Computed values

| Crystal | Symmetry | measured | Functional | Result |
|---|---|---|---|---|
| B3N2P | I-4m2 | - | PET-MAD-S 1.6 (machine-learned potential) | ΔEf -0.60 eV per atom |
| TaTe4 (tantalum tetratelluride) | No. 124 | TaTe4 (P4cc): volume 28.89 Å³/atom (diffraction) | r²SCAN | volume per atom 30.3 Å³/atom |